Experimentally, unstrained SrNbNO2 (perovskite) has an optical gap of 1.8 eV (powder, approximate value). According to HSE06, SrNbNO2 (space group I4cm) (+1% uniaxial strain along [110], other dimensions held) has a calculated E_gap of 2.75 eV.

At the HSEsol level, Pt5Se6Te4 (space group P3m1) (+2.25% uniaxial strain along [11-20], other dimensions held) shows a calculated E_gap of 0.00 eV.

At the HSE06 level, monoclinic La₂Fe₂Al₂C (space group C2/m, no. 12) ((001) biaxial strain, ε = -0.8%) shows a calculated E_gap of 0.00 eV.

According to mTASK, triclinic BaAl₂SiSe₆ (space group P1, no. 1) ((010) biaxial strain, ε = -1.2%) has a calculated E_gap of 4.03 eV.

At the evGW0@r²SCAN level, AgP2 (space group P21/c) shows a calculated E_gap of 1.08 eV.

At the PBEsol level, tetragonal RbMgH₂F (space group P4/mmm, no. 123) shows a calculated E_gap of 2.53 eV.

According to PBEsol+DMFT, monoclinic ZrTiGe₂Si₂ (space group C2, no. 5) has a calculated E_gap of 0.00 eV.

At the TASK level, tetragonal Mg₂CdZnSe₄ (space group I4̄2m, no. 121) (constrained to the Mg₂CdZnS₄ lattice) shows a calculated E_gap of 3.79 eV.

At the r²SCAN+SOC level, trigonal GaAl₃AsBi₃ (space group P3m1, no. 156) (constrained to the GaAl₃AsSb₃ lattice) shows a calculated E_gap of 0.00 eV.

At the r²SCAN+SOC level, trigonal TlCdBiCl₆ (space group P312, no. 149) shows a calculated E_gap of 2.83 eV.

In experiments on unstrained KTa0.5Nb0.5O3 (alloy), the band gap is 3.6 eV. According to HSE06, orthorhombic K₂TaNbO₆ (space group Imm2, no. 44) ((010) biaxial strain, ε∥ = +2%, ε⊥ = 0) has a calculated E_gap of 3.70 eV.

According to WC, tetragonal LiAgIn₂Te₄ (space group I4̄, no. 82) has a calculated E_gap of 0.75 eV.

At the r2SCAN level, cubic RuPdZnGa (space group F4̄3m, no. 216) shows a calculated E_gap of 0.00 eV.

According to HSE06, orthorhombic TiCu₂Ir (space group Pmm2, no. 25) has a calculated E_gap of 0.00 eV.

At the RS-DDH level, monoclinic MgSbS₂Br (space group C2/m, no. 12) shows a calculated E_gap of 2.77 eV.

At the r2SCAN level, orthorhombic LaZnInGa₂ (space group Imm2, no. 44) (constrained to the LaAuInGa₂ lattice) shows a calculated E_gap of 0.00 eV.

According to LDA, monoclinic LaSc₂H₃At₆ (space group Cm, no. 8) (constrained to the LaSc₂F₃At₆ lattice) has a calculated E_gap of 1.87 eV.

According to HISS+SOC, cubic V₃TaN (space group Pm3̄m, no. 221) has a calculated E_gap of 0.00 eV.

According to LDA, NbVB2 (space group Pmc21) has a calculated E_gap of 0.00 eV.

At the HSE06 level, tetragonal Rb₂KTcO₄ (space group I4̄, no. 82) (at 2.5 GPa) shows a calculated E_gap of 2.33 eV.

Experimentally, KLuS2 (R-3m) has an optical gap of 4.03 eV (at room temperature, by photoluminescence excitation, on Eu-doped single-crystalline platelets). At the SOGGA level, rhombohedral potassium lutetium sulfide (space group R3̄m, no. 166) (constrained to the KInS₂ lattice) shows a calculated E_gap of 1.96 eV.

At the GLLB-SC level, monoclinic MgCd₂HgTe₄ (space group Pm, no. 6) (at 6 GPa) shows a calculated E_gap of 1.46 eV.

At the r2SCAN level, tetragonal Fe₂CoSi (space group I4̄m2, no. 119) shows a calculated E_gap of 0.00 eV.

At the optPBE-vdW level, tetragonal Y₄Sc (space group I4/m, no. 87) shows a calculated E_gap of 0.00 eV.

At the HISS level, rhombohedral BeHg₂Zn₂Te₅ (space group R3m, no. 160) shows a calculated E_gap of 1.28 eV.

At the HSE06 level, Zr3TaCN3 (space group Amm2) shows a calculated E_gap of 0.00 eV.

At the HSE06 level, half-Heusler TaRhSn shows a calculated E_gap of 1.63 eV.

According to r2SCAN, Sc2ZrPdCu2Al3 (space group Amm2) has a calculated E_gap of 0.00 eV.

According to TASK, trigonal Pb₂CaS₃ (space group P3̄m1, no. 164) has a calculated E_gap of 2.27 eV.

According to PBEsol, rhombohedral ordered W₀.₄Mo₀.₆ (space group R3̄m, no. 166) has a calculated E_gap of 0.00 eV.

According to HSE06, monoclinic In₄Al₂AsPSb₄ (space group C2, no. 5) (at 1 GPa) has a calculated E_gap of 0.76 eV.

At the M05-2X level, orthorhombic MgZnHg₂SeTe₃ (space group Pmm2, no. 25) shows a calculated E_gap of 3.37 eV.